DFT results

compound	symmetry	case	theory	remark	volume [Å³ per atom]	observed
orthorhombic Ta₂O₅ (tantalum(V) oxide)	Pbam, #55	-	SevenNet-l3i5+D3(BJ) (machine-learned potential)	-	17.0	Ta2O5 (Pmmm): volume 12.73 Å³/atom (diffraction)
orthorhombic Fe₃Co₂Ni₇	Pmmm, #47	biaxially strained by -2% in the (001) plane	DFT-PBE	-	10.9	-
trigonal BaAlGeH	P3m1, #156	-	DFT-r2SCAN	-	21.7	volume 21.32 Å³/atom (300 K, diffraction)
orthorhombic ZrPtSi₂	Pmn2₁, #31	biaxially strained by -3% in the (001) plane	MACE-MPA-0 (machine-learned potential)	-	15.5	-
tetragonal NdOI	P4/nmm, #129	-	DFT-PBEsol	-	24.3	-
cubic Sr₂FeI₆	Fm-3m, #225	pressure: 4 GPa	PET-OMat-S (machine-learned potential)	-	31.5	-
rhombohedral CaSrF₄	R-3m, #166	-	PET-MAD-S 1.6 (machine-learned potential)	-	14.9	-
tetragonal PbCuTiO₄	I4mm, #107	-	rev-vdW-DF2	-	12.4	-
tetragonal SnSi₃O₈	P-4m2, #115	-	SevenNet-0 (machine-learned potential)	-	19.8	-
hexagonal TaNb₅C₆	P-6, #174	biaxially strained by +1% in the (0001) plane	DFT-r2SCAN	-	12.4	-
SmY	P4/mmm	-	PET-OMat-S (machine-learned potential)	-	33.0	-
monoclinic TaNb₂AsO₁₀	Pm, #6	-	MACE-MPA-0 (machine-learned potential)	-	14.0	-
TaNbCN	P4/mmm	+1.2% biaxial strain in the (100) plane	DFT-PBEsol	-	10.9	-
monoclinic TiTaVSi₆	P2, #3	biaxially strained by -1% in the (001) plane	SCAN	-	13.4	-
α-germanium(IV) nitride	-	biaxially strained by -1.6% in the (0001) plane	DFT-PBE	-	12.5	-
rhombohedral Pb₂SeTe	R-3m, #166	-	PET-OMat-S (machine-learned potential)	-	32.6	-
monoclinic V₂Co₃Cu₃	C2/m, #12	-3% uniaxial deformation along [001]	PET-OMat-S (machine-learned potential)	-	11.4	-
trigonal Ag₂PbGeO₄	P-3m1, #164	pressure: 6 GPa	DFT (LDA)	-	13.7	-
cubic Cu₂NiSn	F-43m, #216	-	DFT-PBE	-	14.1	Cu2NiSn (Fm-3m): volume 13.26 Å³/atom (diffraction)
tetragonal Sr₂AuCrO₄	P4/mmm, #123	-	DFT-PBE	not the ground state	15.1	-
corundum-type In2O3	R-3c	-	DFT-PBE	-	13.4	volume 12.61 Å³/atom (diffraction)
monoclinic Ti₈CN₃	P2/m, #10	pressure: 6 GPa	GFN1-xTB (tight binding)	doubtful: it relaxed to a cell whose proportions differ from the given one's by over 8%	12.0	-
trigonal MnCoSeTe	P3m1, #156	+0.5% uniaxial deformation along [0001]	PET-OMat-S (machine-learned potential)	-	18.3	-
tetragonal HfZrSe₄	P-4m2, #115	-	optB86b-vdW	-	23.7	-
rhombohedral In₄GaN₃As₂	R3m, #160	-	DFT-PBE	-	19.9	-
orthorhombic In₅BN₆	Pmm2, #25	-	GFN1-xTB (tight binding)	-	15.2	-
orthorhombic GeSi₄C₄Sn	Imm2, #44	biaxially strained by +3% in the (001) plane	PET-OMat-S (machine-learned potential)	-	13.8	-
WZ indium(III) arsenide	-	-	r2SCAN+D4	-	28.2	InAs (F-43m): volume 27.79 Å³/atom (diffraction)
MgZnSe2	R3m	-	DFT-PBE	-	25.2	-
rhombohedral Li₂IrOsO₆	R-3, #148	biaxially strained by -2% in the (0001) plane	SevenNet-0 (machine-learned potential)	-	10.0	-
orthorhombic TaMo	Cmmm, #65	biaxially strained by +2.25% in the (100) plane	EAM (force field)	-	17.0	-
trigonal W₂Mo₂S₃Se₅	P3m1, #156	-	PBE+D3(BJ)	-	18.8	-